Computed values

Task: estimate the DFT-HSE06 result for Mg2Mn3O8 (#166).
Answer: computed E_g (direct) 3.86 eV, density ρ 4.34 g/cm^3 and decomposition energy (negative if stable) -17 meV per atom

Task: estimate the r2SCANh result for Cs2Na2Hf4Ge3O16 (Cmm2).
Answer: computed E_g (direct) 4.97 eV and density ρ 4.49 g/cm^3

Q: What does DFT-r2SCAN give for Li6Al5NbO12 (#160)?
A: The computed E_g (direct) is 2.42 eV.

Q: What does r2SCAN+U give for BaCu14O8 (#22)?
A: The computed E_g (direct) is 1.11 eV and the computed band gap including spin-orbit coupling is 1.09 eV.

Task: estimate the r2SCANh result for SrCaAuSb (#129).
Answer: computed E_g (direct) 1.17 eV, density ρ 6.51 g/cm^3 and decomposition energy (negative if stable) 43 meV per atom

Task: estimate the r2SCANh result for K2CdSiTe2Se2 (Fmm2).
Answer: computed E_g (direct) 2.51 eV, computed band gap including spin-orbit coupling 2.39 eV, density ρ 4.26 g/cm^3 and decomposition energy (negative if stable) 31 meV per atom

Q: What does DFT-HSE06 give for ZnAl2SnAs4 (I-4)?
A: The computed E_g (direct) is 1.50 eV and the computed band gap including spin-orbit coupling is 1.39 eV.

Task: estimate the DFT-r2SCAN result for NaYMg2Cd4Te8 (#164).
Answer: computed E_g (direct) 1.70 eV

Q: What does DFT-r2SCAN give for HfS (#109)?
A: The computed E_g (direct) is 0.21 eV.

Task: estimate the DFT-HSE06 result for Zn2Ge3O8 (#212).
Answer: computed E_g (direct) 4.63 eV

Q: What does r2SCAN+rVV10 give for (NO)(PF6) (#146)?
A: The computed E_g (direct) is 2.45 eV.

Q: What does DFT-HSE06 give for Zn(OH)2·H2O (#159)?
A: The computed E_g (direct) is 5.08 eV.

Task: estimate the DFT-HSE06 result for ordered Rb0.5Na0.5SnSb (#156).
Answer: computed E_g (direct) 0.64 eV

Q: What does DFT-HSE06 give for SrPt2As2 (Pbcn)?
A: The computed E_g (direct) is 1.21 eV, the density ρ is 9.51 g/cm^3 and the decomposition energy (negative if stable) is 18 meV per atom.

Task: estimate the DFT-HSE06 result for CuAl4BSe8 (#216).
Answer: computed E_g (direct) 0.20 eV

Task: estimate the DFT-HSE06 result for BeCd2ZnAs8 (#21).
Answer: computed E_g (direct) 1.77 eV

In experiments on CuRhO2 (R-3m), the optical gap is 1.9 eV (roughly, at an unstated temperature, by diffuse reflectance, on a powder).
Task: estimate the r2SCAN+U result for CuRhO2 (#194).
Answer: computed E_g (direct) 1.46 eV and computed band gap including spin-orbit coupling 1.14 eV

Q: What does DFT-r2SCAN give for MgSi4C4 (#187)?
A: The computed E_g (direct) is 2.41 eV.

Q: What does DFT-r2SCAN give for K10Ge(PO4)4 (P1)?
A: The computed E_g (direct) is 4.71 eV.

Task: estimate the DFT-HSE06 result for Na4Tl4Al6Si6O24BrF (R3).
Answer: computed E_g (direct) 4.83 eV

When Be2SiO4 (R-3) is measured, the band gap is 8.5 eV (single crystal, 300 K, estimate from VUV reflection and luminescence excitation spectra).
Task: estimate the DFT-HSE06 result for phenacite (Be2SiO4).
Answer: computed E_g (direct) 7.95 eV

Q: What does DFT-HSE06 give for ZrTiRu3RhAlSi (R3m)?
A: The computed E_g (direct) is 0.64 eV, the density ρ is 8.82 g/cm^3 and the decomposition energy (negative if stable) is 37 meV per atom.

Q: What does DFT-HSE06 give for B2AsP (#112)?
A: The computed E_g (direct) is 1.93 eV, the computed band gap including spin-orbit coupling is 1.79 eV, the density ρ is 4.22 g/cm^3 and the decomposition energy (negative if stable) is 22 meV per atom.

Measurements on AlAs (zincblende, F-43m) find a smallest direct gap of 3.03 eV (300 K, excitonic gap, photoluminescence).
Task: estimate the DFT-HSE06 result for AlAs (#136).
Answer: computed E_g (direct) 2.25 eV

Q: What does DFT-HSE06 give for Cu2In2Mo9Se11 (C2/c)?
A: The computed E_g (direct) is 1.25 eV, the density ρ is 6.88 g/cm^3 and the decomposition energy (negative if stable) is 6 meV per atom.

Q: What does DFT-HSE06 give for Ti2O3F2 (#5)?
A: The computed E_g (direct) is 4.29 eV.

Q: What does DFT-HSE06 give for Sr3Ca2YAlSn5O18 (#143)?
A: The computed E_g (direct) is 4.43 eV, the density ρ is 5.43 g/cm^3 and the decomposition energy (negative if stable) is 77 meV per atom.

Task: estimate the DFT-HSE06 result for Gd5Ti2TaO14 (P1).
Answer: computed E_g (direct) 4.75 eV

Q: What does DFT-HSE06 give for LaRh3Te6 (#36) (NM calculation)?
A: The computed E_g (direct) is 0.91 eV and the density ρ is 7.10 g/cm^3.

Task: estimate the r2SCAN+U result for NiTiO4 (#109).
Answer: computed E_g (direct) 0.23 eV

Task: estimate the DFT-HSE06 result for CsScTe2 (R-3m).
Answer: computed E_g (direct) 2.22 eV, density ρ 4.99 g/cm^3 and decomposition energy (negative if stable) -13 meV per atom

Q: What does DFT-HSE06 give for Cs2Rb3SnP3 (#14)?
A: The computed E_g (direct) is 1.65 eV.